| compound | space group | system | lab value | theory | remark | total magnetic moment per atom [Bohr magnetons per atom] |
|---|---|---|---|---|---|---|
| MgMnAu2 | P4/mmm | - | - | PBEsol+SOC | - | 1.02 |
| GaCrS3 | Cmc21, no. 36 | - | - | r2SCAN+rVV10 | - | 0.60 |
| PuOF | P4/nmm, no. 129 | (100) surface, slab thickness = 3.9 Å | - | DFT-PBEsol | - | 1.67 |
| Ni8Co3 | C2/m, no. 12 | - | - | DFT-r2SCAN | - | 1.04 |
| C1b RhMnSb | - | (110) surface, slab thickness = 10.6 Å | - | WC | - | 1.25 |
| Heusler AlCo2Ta | - | - | saturation moment per atom = 0.375 μB | DFT-HSE06 | - | 0.50 |
| CoRhRu | I4mm, no. 107 | (100) surface, slab thickness = 9.2 Å | - | DFT-r2SCAN | doubtful | 0.82 |
| MnPd4 | I4/m | (110) surface, 8.6 Å film | - | DFT-PBEsol | not the ground state | 0.91 |
| Pd4CoFe5 | Pmmm, no. 47 | - | - | DFT-r2SCAN | - | 1.88 |
| SnRuMnTi | F-43m, no. 216 | - | - | MVS | doubtful | 0.69 |
| Al2FeMn | Fm-3m, no. 225 | (110) surface, slab thickness = 6.1 Å | - | DFT-PBEsol | - | 1.04 |
| CrV2S6 | C2/m, no. 12 | - | - | DFT (LDA) | - | 0.17 |
| PuCl3 | P63/m, no. 176 | (0001) surface, slab thickness = 8.3 Å | - | DFT-r2SCAN | - | 1.25 |
| Fe3B2 | P4/mbm, no. 127 | (101) surface, slab thickness = 3.8 Å | - | DFT-PBEsol | - | 1.15 |
| FeTaGe | P-62m, no. 189 | (10-10) surface, slab thickness = 16.1 Å | - | DFT-PBEsol | - | 0.17 |
| Al3Ni2Mn | P4/mmm, no. 123 | (110) surface, slab thickness = 4.0 Å | - | optPBE-vdW | - | 0.53 |
| Y2FeCo3 | P63/mmc | (10-10) surface, 8.8 Å film | - | DFT-r2SCAN | - | 1.01 |
| GaCoMnNb | F-43m, no. 216 | (110) surface, slab thickness = 10.4 Å | - | DFT-PBEsol | - | 0.36 |
| cubic MoNiSr2O6 | - | - | - | AM05 | - | 0.20 |
| Ir2CaO6 | P-31m, no. 162 | (10-11) surface, slab thickness = 6.6 Å | - | DFT-r2SCAN | doubtful | 0.00 |
| Sc2CrF8 | C2/m | (110) surface, 10.2 Å film | - | DFT-HSE06 | - | 0.36 |
| Al5Ni2Co2Rh | P4/mmm, no. 123 | (110) surface, slab thickness = 8.1 Å | - | mBEEF | - | 0.14 |
| U2SbAsSe2 | P21/m, no. 11 | (010) surface, slab thickness = 8.0 Å | - | DFT (LDA) | - | 0.73 |
| MoCs2OCl5 | I4mm, no. 107 | - | - | DFT (LDA) | - | 0.11 |
| ZrMnGe2 | P4/nmm | - | - | DFT (LDA) | - | 0.56 |
| Sm2O2S | P-3m1, no. 164 | (10-11) surface, slab thickness = 5.9 Å | - | DFT-PBEsol | - | 2.00 |
| TbLiSe2 | R-3m, no. 166 | - | - | DFT-PBEsol | - | 1.50 |
| Co3Ag2Cu2 | I4mm | (100) surface, 6.6 Å film | - | DFT-r2SCAN | - | 0.81 |
| CuCo5Ni5 | Cm, no. 8 | - | - | DFT-PBEsol | - | 1.03 |
| MnHgF6 | C2/m, no. 12 | - | - | r2SCAN+D3(BJ) | - | 0.38 |
| IrTbSi3 | I4mm, no. 107 | (100) surface, slab thickness = 8.3 Å | - | DFT-PBEsol | - | 1.16 |
| Tm2Ni2Al | Immm | - | - | HISS | - | 0.82 |